Task: estimate the PBEsol result for ordered Hf0.5Zr0.5O2 (I41md).
Answer: volume 10.9 Å³ per atom

Task: estimate the PBE result for ZnCuLa (Imm2) (using the CeCuZn cell parameters).
Answer: density of states within about 0.2 eV of the Fermi level 0.610 states/eV per atom

Q: What does PBEsol give for LaMg7 (P4/mmm)?
A: The lowest optical phonon at the zone centre (negative if imaginary) is 71.90 cm⁻¹.

Q: What does PBE give for ordered Zr0.5Ti0.5O2 (I-4m2) (+3% uniaxial deformation along [001]) (remark: doubtful)?
A: The mean electron effective mass is 0.85 electron masses.

Task: estimate the PBE+D3(BJ) result for In2AgAu2 (P3m1).
Answer: formation energy 0.03 eV per atom

Q: What does PBEsol give for Ag3Sb (Pm-3m) (under an applied pressure of 5 GPa)?
A: The density of states within about 0.2 eV of the Fermi level is 0.280 states/eV per atom.

Task: estimate the LDA result for SnGe3TeSe3 (Pm).
Answer: hole mass (harmonic mean over directions) 0.301 m_e

Task: estimate the r2SCAN+rVV10 result for Mn2MgSe4 (Fd-3m) (remark: doubtful).
Answer: density of states within about 0.4 eV of the Fermi level 0.363 states/eV per atom and spin polarisation near the Fermi level 83.56 %

Q: What does WC give for lead metaniobate (R3) (remark: doubtful: it includes the strain energy of another functional's geometry)?
A: The formation energy is -2.44 eV per atom.

Task: estimate the PBE+D3(BJ) result for wurtzite magnesium oxide (P63mc).
Answer: calculated band gap 3.52 eV
Experimentally, MgO (rock-salt, Fm-3m) has a band gap of 7.8 eV (approximate).

Q: What does PBEsol give for Fe4Pd (I4/mmm)?
A: The net magnetic moment is 2.23 μB per atom.

Q: What does PBE give for ordered CdS0.5Se0.5 (P3m1)?
A: The lowest optical phonon at the zone centre (negative if imaginary) is 35.68 cm⁻¹.

Q: What does AM05 give for ordered Cd0.5Zn0.5Te (R3m)?
A: The volume is 31.8 Å³ per atom.

Task: estimate the PBE+U result for Cr5Ba6O15 (R32).
Answer: formation energy -2.66 eV per atom

Task: estimate the LDA result for rock-salt titanium nitride.
Answer: volume 9.1 Å³ per atom
In experiments on it, the volume is 9.51 Å³/atom (diffraction).

Task: estimate the PBE result for Al2Ni (Immm) (-0.8% (001) biaxial strain).
Answer: lowest optical phonon at the zone centre (negative if imaginary) 198.1 cm⁻¹